Computed values

B1 Ga3 P3 Sb1 (space group P3m1, No. 156) by HSE06 -> energy of formation -0.07 eV per atom
Ca1 Hf2 Pt3 (space group P4/mmm, No. 123) by r2SCAN -> resistivity times mean free path, ρλ (along c) 20.13 10⁻¹⁶ Ω m²
Au3 Cd1 Zr2 (space group P4/mmm, No. 123) by PET-OMAD-S (machine-learned potential) -> lowest optical phonon at the zone centre (negative if imaginary) 50.73 cm⁻¹
Hf3 O8 Sn1 (space group I-42m, No. 121), +2.4% biaxial strain in the (001) plane by PBEsol -> calculated band gap 3.32 eV
Hg1 Se2 Te3 Zn4 (space group R3m, No. 160) by SevenNet-0 (machine-learned potential) -> lowest optical phonon at the zone centre (negative if imaginary) 21.39 cm⁻¹
C2 Si1 Ti1 (space group P63mc, No. 186), at 20 GPa by PBEsol (remark: without LO-TO splitting) -> top optical phonon 855 cm⁻¹
alpha-Ge3N4 by r2SCAN -> mean electronic relative permittivity 4.782, long-wavelength refractive index (mean over directions) 2.187, birefringence (extraordinary less ordinary index) -0.010 [experimental value: Ge3N4 (Fd-3m): refractive index = 2.4 (Brillouin scattering combined with laser ultrasonics)]
Ag1 Br2 Rb1 (space group R-3m, No. 166) by PBEsol -> static permittivity 8.5
Cu1 Nb2 Sb3 (space group P-4m2, No. 115), -0.75% uniaxial strain along [001] by HSE06 -> volume 19.5 Å³ per atom
Hg2 Mg4 Se1 Te5 (space group P3m1, No. 156), +0.8% uniaxial strain along [11-20] by r2SCAN -> lowest optical phonon at the zone centre (negative if imaginary) 15.85 cm⁻¹
GaAl3N4 (space group P-4m2), +2% biaxial strain in the (100) plane, other dimensions held by HSE06 -> calculated band gap 4.32 eV [experimental value: Al0.75Ga0.25N (alloy, wurtzite, P63mc): band gap = 5.25 eV (film, 300 K, deep-UV photoluminescence)]
Hf4 In1 N4 (space group I4/m, No. 87) by PET-OMat-S (machine-learned potential) -> lowest optical phonon at the zone centre (negative if imaginary) 49.70 cm⁻¹
CrB (space group Cmcm), +1.5% shear strain between [001] and [010] by PBEsol -> calculated band gap 0.00 eV [experimental value: unstrained CrB (orthorhombic, Bf type, Cmcm): band gap = 0 eV (metallic, no gap)]
TiZrMo2Si2 (space group I4mm) by HSE06 -> volume 16.1 Å³ per atom
Rb2 S2 Te1 (space group Cmc21, No. 36) by LDA -> mean electron mass 0.59 electron masses
MgSbTe2Br (space group C2/m) by PBEsol -> mean electron mass 0.21 electron masses
B1 Mg2 (space group P-3m1, No. 164) by PBEsol -> density of states within about 0.2 eV of the Fermi level 0.296 states/eV per atom, shear modulus (Hill average) 42.78 GPa, Young's modulus (Hill average) 105.4 GPa, elastic constant C11 181.2 GPa, elastic constant C12 31.62 GPa, elastic constant C13 21.98 GPa
LiBaAgVSe4 (space group I-4) by r2SCAN -> net moment 0.12 μB per atom
Mo1 Zr3 (space group Cmmm, No. 65) by r2SCAN -> density of states within about 0.2 eV of the Fermi level 1.175 states/eV per atom
Mg1 Se1 Te1 Zn1 (space group Cc, No. 9) by PET-OMAD-S (machine-learned potential) (remark: without LO-TO splitting) -> top optical phonon 281 cm⁻¹
Cd3 Se4 Sn1 (space group I-42m, No. 121) by r²SCAN+D3(BJ) -> calculated band gap 1.25 eV
Ge5 Sn1 (space group I-4m2, No. 119) by PBEsol -> volume 24.7 Å³ per atom
S3 Se5 W4 (space group P3m1, No. 156), +2.4% biaxial strain in the (0001) plane, other dimensions held by HSE06+D3(BJ) -> calculated smallest direct gap 0.798 eV
Al1 In4 P4 Sb1 (space group Imm2, No. 44), -0.75% uniaxial strain along [010] by PBEsol -> energy relative to the unstrained cell 0.392 meV/atom, uniaxial stress, positive in tension -0.648 GPa